According to PET-OMAD-S (machine-learned potential), GaAlP2 (space group I-42d) has a volume per atom of 20.3 Å^3/atom. At the DFT-HSE06 level, Cd2AsCl (space group I-42d) shows a volume per atom of 30.0 Å^3/atom. At the DFT-PBEsol level, ZnAg₅ (space group Pmmm, No. 47) shows a volume per atom of 16.2 Å^3/atom. According to r2SCAN+D3(BJ), Cs₆B₂S₅O (space group Pm, No. 6) has a volume per atom of 47.2 Å^3/atom. At the DFT-r2SCAN level, Zr4O (space group Pm-3m) shows a volume per atom of 18.8 Å^3/atom. At the r2SCAN+D3(BJ)-ATM level, ZnCu₂I₄ (space group I4̄2m, No. 121) (+1% uniaxial strain along [100]) shows a volume per atom of 30.6 Å^3/atom. At the PET-OMAD-S (machine-learned potential) level, K₂TeS₃ (potassium thiotellurite) (space group Cc, No. 9) shows a volume per atom of 29.9 Å^3/atom. Experiment gives K2TeS3 (P21/c) a volume of 31.75 Å³/atom (293 K, diffraction). According to PBEsol+D3(BJ), Na2AgCl3 (space group Immm) (-2% biaxial strain in the (001) plane) has a volume per atom of 19.8 Å^3/atom. At the DFT-PBEsol level, Sn₇C (space group Pmm2, No. 25) (+1.5% uniaxial strain along [001]) shows a volume per atom of 29.2 Å^3/atom. At the vdW-DF2 level, VWTaC₃ (space group R3, No. 146) shows a volume per atom of 11.1 Å^3/atom. At the SevenNet-0 (machine-learned potential) level, infinite-layer CuCaO₂ (-1% uniaxial strain along [100]) shows a volume per atom of 12.0 Å^3/atom. At the PET-OMAD-S (machine-learned potential) level, ZnIr₂Sc₃ (space group P4/mmm, No. 123) shows a volume per atom of 16.8 Å^3/atom.